Calculated properties

Task: estimate the r2SCAN result for a (010)-oriented orthorhombic ordered Zr0.5Ti0.5FeH surface (Amm2) (6.0 Å thick film) (remark: doubtful).
Answer: magnetic moment 0.38 μB/atom

Task: estimate the PBE result for a (100)-oriented orthorhombic GaMn2Si surface (Pmn21) (7.7 Å thick film).
Answer: magnetic moment 1.26 μB/atom

Q: What does PBEsol give for monoclinic ordered Mg2.5Zn2.5Ag (Pm)?
A: The lattice constant a is 5.175 Å, the lattice constant b is 2.967 Å, the lattice constant c is 13.76 Å, the density is 5.218 g/cm³, the mean distance to the nearest neighbour is 2.771 Å and the β of the conventional cell is 90.29 °.

Q: What does MACE-MPA-0 (machine-learned potential) give for B substituting for Si in HfSiO4 (F-43m) (1 in 4)?
A: The substitution energy is 3.60 eV.

Task: estimate the PBE0@PBE result for trigonal ordered Mg0.5Zn0.5O (P3m1).
Answer: theoretical widest gap near the Fermi level 4.008 eV and theoretical gap between filled and empty levels 4.008 eV
Experimentally, Mg0.5Zn0.5O (alloy, P63mc) has a band gap of 4.5 eV (film).

Task: estimate the r2SCAN result for neutral V(Sc) (site 1 of 2) in monoclinic Al3GaSc2N6 (Cm) (36-atom supercell).
Answer: net spin moment of the cell 3 μB and largest spin moment on one atom 0.536 μB

Task: estimate the HSE06@PBE result for a (0001)-oriented rh-In2O3 surface (9.7 Å thick film).
Answer: ionization potential 7.69 eV
Experimentally, In2O3 (Ia-3) has an ionisation energy of 8.15 eV.

Task: estimate the PBEsol+D3 result for Hg(In) (7-fold site) in triclinic SnIn2Cd3O8 (P1) (1 of 4 replaced).
Answer: theoretical gap between filled and empty levels 0.000 eV